DFT-r2SCAN gives CsRbH2S2 (Pm) a static dielectric constant of 6.5.
DFT-PBEsol predicts that Ba2HfSe4 (#139) has a C13 of 27.53 GPa, a C33 of 103.0 GPa, a C44 of 17.47 GPa, a VRH Poisson's ratio of 0.294, a polycrystalline longitudinal sound velocity of 3.826 km/s and an isotropic aggregate VS of 2.067 km/s.
PET-OMAD-S (machine-learned potential) predicts that ordered Sc0.25In0.5Al0.25N (#10) has a mean atomic volume of 11.2 Å³ per atom.
DFT-r2SCAN gives LiYRhAs (#216) a mean atomic volume of 16.4 Å³ per atom.
DFT-HSE06 gives CoRh2Au (#119) (remark: doubtful: the result may have an error that comes from the set-up or the analysis) a frequency of the lowest Γ-point optical mode (negative values denote imaginary frequencies) of 114.3 cm⁻¹.
DFT-HSE06 gives ZrPtPdZn (F-43m) a frequency of the lowest Γ-point optical mode (negative values denote imaginary frequencies) of 82.44 cm⁻¹.
DFT-HSE06 gives TaCoSi (#216) a formation energy per atom of -0.54 eV atom⁻¹.
When unstrained ZnS (16-layer polytype, P63mc) is measured, the volume is 19.78 Å³/atom (diffraction). PET-OMAD-S (machine-learned potential) predicts that zinc sulphide (#186) (-0.5% [1-100] uniaxial strain) has a mean atomic volume of 19.2 Å³ per atom.
DFT-PBEsol gives Ca2PdRh (#225) (at the lattice parameters of Ca2PdAu) a density of states within about 0.2 eV of the Fermi energy of 0.413 states/eV per atom, a direction-averaged ωp of 5.014 eV and a mean ρ0 × λ over crystal directions of 14.62 10⁻¹⁶ Ω m².
v2-sregTM predicts that ordered FeAl0.5Ga1.5O4 (#166) (remark: not the ground state) has a magnetic moment of 0.57 μB per atom.
DFT-PBEsol gives KAl2NbO6 (#12) a mean atomic volume of 11.7 Å³ per atom.
rMGGAC gives BaMgH2O2At2 (#8) an effective mass of electrons of 0.31 m_0.